At the MS-PBEl level, VFeF6 (space group R-3) (-2% isotropic strain within the (0001) plane) shows a magnetic moment of 0.4 μ_B/atom.

At the PET-OMat-S+D3(BJ) (machine-learned potential) level, TiNiGe (space group Pnma) (under biaxial strain of +1.5% in the (001) plane, other dimensions fixed) shows an E_strain of 6.382 meV atom⁻¹ and an avg. in-plane stress (+ = tension) of 4.922 GPa.

At the GGA-PBEsol level, Ga3PAsSb (space group Imm2) shows a polycrystalline shear modulus in the Voigt-Reuss-Hill approximation of 40.24 GPa, a Young's modulus (Voigt–Reuss–Hill average) of 100.6 GPa, a Poisson's ratio (Hill) of 0.250, a theoretical Vickers hardness (H_v, empirical model) of 6.077 GPa and a polycrystalline longitudinal elastic wave velocity v_l of 4.849 km s⁻¹.

At the r2SCAN meta-GGA level, ordered FeTaTe2.5Se0.5 (space group Pm) (remark: doubtful: it includes the strain energy of another functional's geometry) shows a formation enthalpy of -0.4 eV/atom.

At the r2SCAN+rVV10 level, PbHgS2 (space group Pmc21) shows an average electron effective mass of 0.44 m0.

According to GGA-PBEsol, RbNa2CuS2 (space group I4/mmm) has a formation enthalpy of -0.9 eV/atom.

According to PET-OMat-S (machine-learned potential), PdCu4 (space group I4/m) (remark: without LO-TO splitting) has a highest optical phonon frequency at Γ of 218 cm^-1.

According to PET-MAD-S 1.6+D3(BJ) (machine-learned potential), AuCN (space group R3m) has a cell volume per atom of 19 Å^3/atom.

At the MEAM (force field) level, MnFe2Co3 (space group P4/mmm) (-2.4% biaxial strain in the (110) plane) shows a cell volume per atom of 11 Å^3/atom.

At the HSE06 hybrid DFT level, AgCuAlGaTe4 (space group I-4) shows an average electron effective mass of 0.12 m0.

According to HSE06 hybrid DFT, ordered Mg0.8Zn0.2S0.6Se0.4 (space group Cm) has an average distance between Zn and its 4 nearest neighbours of 2.410 Å and an average distance between Mg and its 4 nearest neighbours of 2.501 Å.

Measurements on unstrained V3Sn (Pm-3n) find a volume of 15.23 Å³/atom (diffraction). At the HSE06 hybrid DFT level, A15 V3Sn (space group Pm-3n) (+0.5% biaxial strain in the (001) plane) shows a cell volume per atom of 15 Å^3/atom.